Task: estimate the r2SCAN-L result for rock-salt strontium monotelluride.
Answer: calculated min. direct gap 2.77 eV
When it is measured, the smallest direct gap is 3.6 eV (optical spectroscopy).

Task: estimate the CAM-B3LYP result for KCu4AsS4 (space group P21) (on the r2SCAN structure).
Answer: calculated min. direct gap 5.07 eV

Task: estimate the PBE0 result for rock-salt sodium bromide.
Answer: calculated min. direct gap 6.04 eV
In experiments on it, the band gap is 7.5 eV (rock-salt, approximate).

Task: estimate the an optimally tuned hybrid with spin-orbit coupling result for wolframite InTaO4 (space group P2/c) (on the r2SCAN structure).
Answer: calculated min. direct gap 6.07 eV

Task: estimate the CAM-B3LYP result for CsYZnSe3 (space group Cmcm) (after r2SCAN+rVV10 structural relaxation).
Answer: calculated min. direct gap 5.79 eV
Experiment gives CsYZnSe3 (Cmcm) an optical gap of 2.29 eV (orthorhombic, (001) face).

Q: What does mTASK give for Ba2BiInS5 (space group Cmc21) (after r2SCAN+rVV10 structural relaxation)?
A: The calculated min. direct gap is 3.26 eV.

Task: estimate the mBJ result for cubic rubidium hexabromostannate(IV) (after r2SCAN+rVV10 structural relaxation).
Answer: calculated min. direct gap 2.31 eV

Q: What does SCAN give for tetragonal platinum monosulfide?
A: The calculated min. direct gap is 0.88 eV.
As measured, it has an optical gap of 0.8 eV (298 K).

Task: estimate the PBEsol-1/2 result for monoclinic hafnium dioxide (geometry: r2SCAN).
Answer: calculated min. direct gap 6.29 eV
When it is measured, the smallest direct gap is 5.61 eV (monoclinic, powder, 300 K, diffuse reflectance).

Q: What does G₀W₀@PBE give for Bi2Hg3S2Cl8 (space group C2/m) (after r2SCAN+rVV10 structural relaxation)?
A: The calculated min. direct gap is 4.44 eV.
When it is measured, the band gap is 3.26 eV (optical measurement).

Task: estimate the HSE06 hybrid DFT result for β-selenium(IV) chloride (remark: it relaxed far from the starting structure).
Answer: calculated min. direct gap 4.14 eV

Q: What does HSE06 hybrid DFT give for CsGdHgSe3 (space group Cmcm) (after r2SCAN+rVV10 structural relaxation)?
A: The calculated min. direct gap is 2.35 eV.
Measurements on it find a band gap of 2.54 eV (orthorhombic, single crystal, (010) face).